MS-B86bl predicts that NiAu7 (space group Fm-3m) has a volume of 16.3 Å³ per atom.

BEEF-vdW predicts that trigonal Ta₂W₃Mo₄ (space group P3̄m1, trigonal) has a heat of formation of -0.12 eV/atom.

DFT (r2SCAN) predicts that tetragonal AgCuIn₂S₄ (space group I4̄2m, tetragonal) has a directional harmonic mean hole mass ⟨1/mh*⟩⁻¹ of 0.228 m_e, a Hill-averaged shear modulus GH of 20.95 GPa, an E_VRH of 56.95 GPa, a single-crystal elastic constant C11 of 85.05 GPa and a single-crystal elastic constant C12 of 62.19 GPa.

r2SCAN0 predicts that rhombohedral Mg₄SiGe (space group R3̄m, rhombohedral) has a computed E_gap of 1.26 eV.

DFT-LDA gives hexagonal NaBaAs (space group P6̄m2, hexagonal) a bulk modulus B0 of 34 GPa.

DFT (PBEsol) predicts that monoclinic Ba₂MgCdZn₂Se₆ (space group C2/m, monoclinic) (under biaxial strain of +1.6% in the (010) plane) has a volume of 25.5 Å³ per atom.

DFT-LDA predicts that ScNbC2 (space group R-3m) (on the lattice of TiNbC2) has a mean density of states in a window of roughly ±0.2 eV centred on EF of 0.150 states/eV per atom.

DFT (PBEsol) gives cubic ReO₃ a mean density of states in a window of roughly ±0.2 eV centred on EF of 0.212 states/eV per atom, a mean carrier speed at the Fermi energy of 8.953 10⁵ m/s, a Drude ħω_p (rms average over x, y and z) of 5.834 eV and a product of resistivity and electron mean free path, averaged over directions of 12.92 10⁻¹⁶ Ω m². In the lab, it shows a plasma energy of 5.5 eV (by Drude analysis of optical data, on a bulk sample).

hybrid DFT (HSE06) predicts that cubic Ti₂MoGa (space group Fm3̄m, cubic) has a mean density of states in a window of roughly ±0.2 eV centred on EF of 0.458 states/eV per atom and a mean carrier speed at the Fermi energy of 4.516 10⁵ m/s.

rVV10 gives TiSn2Se6 (space group P-31m) a mean density of states in a window of roughly ±0.2 eV centred on EF of 0.530 states/eV per atom, a Hill-averaged shear modulus GH of 14.76 GPa, an E_VRH of 39.22 GPa, a single-crystal elastic constant C11 of 84.18 GPa, a single-crystal elastic constant C12 of 31.70 GPa and a single-crystal elastic constant C13 of 23.52 GPa.

RPA@r2SCAN predicts that cubic PdInSn (space group F4̄3m, cubic) has a heat of formation of -0.45 eV/atom.

PET-OMAD-S (machine-learned potential) predicts that orthorhombic Sr₂Ag₂Al (space group Immm, orthorhombic) has a Hill-averaged shear modulus GH of 17.89 GPa, an E_VRH of 46.77 GPa, a Poisson's ratio (Voigt–Reuss–Hill average) of 0.307, an aggregate compressional wave velocity VP of 3.480 km s⁻¹, a S-wave velocity of the polycrystalline material of 1.836 km s⁻¹ and an elastic Debye temperature θD of 205.9 K.

DFT (PBEsol) gives orthorhombic Cs₂MgZnAg₂Se₄ (space group C222, orthorhombic) a directional harmonic mean hole mass ⟨1/mh*⟩⁻¹ of 0.666 m_e, a Hill-averaged shear modulus GH of 9.54 GPa, an E_VRH of 24.85 GPa, an ω_max(Γ) of the simulation cell of 300.6 cm⁻¹, an enthalpy of mixing ΔH_mix from the Cmme end members CsMgAgSe₂ and CsZnAgSe₂ of -1.886 meV per atom and a Poisson's ratio (Voigt–Reuss–Hill average) of 0.302.

hybrid DFT (HSE06) gives tetragonal HfV₅W₂ (space group I4/mmm, tetragonal) a volume of 14.7 Å³ per atom.

GLLB-SC predicts that rhombohedral Ge₂SnN₄ (space group R3m, rhombohedral) has a computed E_gap of 2.00 eV.

r2SCAN+rVV10 gives monoclinic Hf₂TiSnS₄Se₄ (space group C2/m, monoclinic) (remark: doubtful: the cell and its end members may not have kept one structure) an enthalpy of mixing ΔH_mix from the P3̄m1 end members HfTiS₂Se₂ and HfSnS₂Se₂ of 21.34 meV per atom.

r2SCAN+D3(BJ)-ATM+SOC gives tetragonal YInSbAsO₈ (space group I4̄m2, tetragonal) a directional harmonic mean hole mass ⟨1/mh*⟩⁻¹ of 1.879 m_e.

DFT (PBEsol) predicts that Ba4Se3Te (space group I4/mmm) (remark: without LO-TO splitting) has a maximum zone-center phonon frequency (no LO-TO splitting) of 133 cm⁻¹.

SG4 predicts that orthorhombic CuCd (space group Pnma, orthorhombic) has a heat of formation of 0.06 eV/atom.

PET-OMAD-S (machine-learned potential) gives orthorhombic W₂Mo₄RuIr (space group Pmmm, orthorhombic) a lowest q = 0 optical phonon frequency ν_opt (minus sign if imaginary) of 87.06 cm⁻¹.

DFT (r2SCAN) gives tetragonal LiSr₂NTe (space group P4/mmm, tetragonal) a volume of 23.9 Å³ per atom.

OFR2 gives trigonal In₇Sn₂ (space group P3̄1m, trigonal) (under biaxial strain of -0.8% in the (112̄0) plane) an E(ε) − E(0) of 0.600 meV per atom and an average in-plane stress (σxx + σyy)/2 (tensile > 0) of -0.570 GPa.

r2SCAN+D3(BJ) predicts that orthorhombic PtNO₂F₆ (space group Cmmm, orthorhombic) (at 2 GPa) (remark: without LO-TO splitting) has a maximum zone-center phonon frequency (no LO-TO splitting) of 2451 cm⁻¹.

HSE06+D3 gives SrOBr (space group C2/m) a volume of 25.2 Å³ per atom.